DFT results

cubic ordered Ta0.5Nb0.5Mo (F-43m); PBEsol (remark: without LO-TO splitting); ω_max(Γ): 247 cm^-1
trigonal V2TiSrO8 (P-3m1); PBEsol (remark: without LO-TO splitting); ω_max(Γ): 969 cm^-1
monoclinic BiY4P2Se (P2/m); MACE-MPA-0 (machine-learned potential) (remark: without LO-TO splitting); ω_max(Γ): 276 cm^-1
tetragonal SnRuLu (P4/nmm); PET-OMat-S (machine-learned potential) (remark: without LO-TO splitting); ω_max(Γ): 203 cm^-1
trigonal La2Rb2SSe3 (P3m1); SevenNet-0+D3(BJ) (machine-learned potential) (remark: without LO-TO splitting); ω_max(Γ): 222 cm^-1
tetragonal Zn2PdCoN (P4/mmm); PBEsol (remark: without LO-TO splitting); ω_max(Γ): 813 cm^-1
tetragonal TaSbO5 (P4/n); PBEsol (remark: without LO-TO splitting); ω_max(Γ): 884 cm^-1
trigonal WTaS2Se2 (P3m1), +3% biaxial (0001) strain at constant perpendicular cell length; rVV10 (remark: without LO-TO splitting); ω_max(Γ): 367 cm^-1
loellingite FeAs2, at 8 GPa; PET-OMAD-S (machine-learned potential) (remark: without LO-TO splitting); ω_max(Γ): 359 cm^-1
rhombohedral ordered Cd0.25Hg0.75S (R3m), at 0.5 GPa; Stillinger-Weber (force field) (remark: without LO-TO splitting); ω_max(Γ): 370 cm^-1
CaNi2LiZn2 (P-3m1); MACE-MPA-0 (machine-learned potential) (remark: without LO-TO splitting); ω_max(Γ): 336 cm^-1
GeSn9 (R3m), +3% biaxial strain in the (0001) plane, other dimensions held; PBEsol (remark: without LO-TO splitting); ω_max(Γ): 194 cm^-1
hexagonal Al3NbTi2 (P-6m2); MACE-MPA-0 (machine-learned potential) (remark: without LO-TO splitting); ω_max(Γ): 274 cm^-1
hexagonal BiTeCl (P63mc); rev-vdW-DF2 (remark: without LO-TO splitting); ω_max(Γ): 190 cm^-1
tetragonal AlPd6Y (P4/mmm); PBEsol (remark: without LO-TO splitting); ω_max(Γ): 243 cm^-1
4Hb-TaS2 (P63/mmc); HSE06+D3(BJ) (remark: without LO-TO splitting); ω_max(Γ): 417 cm^-1; vs lab value: TaS2 (2H, P63/mmc): highest zone-centre phonon = 404 cm⁻¹ (single crystal, 300 K, Raman spectroscopy)
WGe5C6 (C222), at 12 GPa; r²SCAN (remark: without LO-TO splitting); ω_max(Γ): 816 cm^-1
trigonal AlAgSe2 (P3m1); r²SCAN (remark: without LO-TO splitting); ω_max(Γ): 362 cm^-1
trigonal V2TiSi2C5 (P3m1); r²SCAN (remark: without LO-TO splitting); ω_max(Γ): 807 cm^-1
rhombohedral Tl3AsSe3 (R3m), at 1 GPa; HSE06 (remark: without LO-TO splitting); ω_max(Γ): 251 cm^-1
stannite SnHgCu2S4, +1.5% isotropic strain within the (001) plane; PBEsol (remark: without LO-TO splitting); ω_max(Γ): 333 cm^-1
L12 Pt3Co, +2.4% shear, axes [110] and [001]; HSE06 (remark: without LO-TO splitting); ω_max(Γ): 208 cm^-1
cubic ZnBa2Ge (Fm-3m); r²SCAN (remark: without LO-TO splitting); ω_max(Γ): 106 cm^-1
trigonal Ca3S2Te (P-3m1), -2.25% isotropic strain within the (0001) plane; r²SCAN (remark: without LO-TO splitting); ω_max(Γ): 308 cm^-1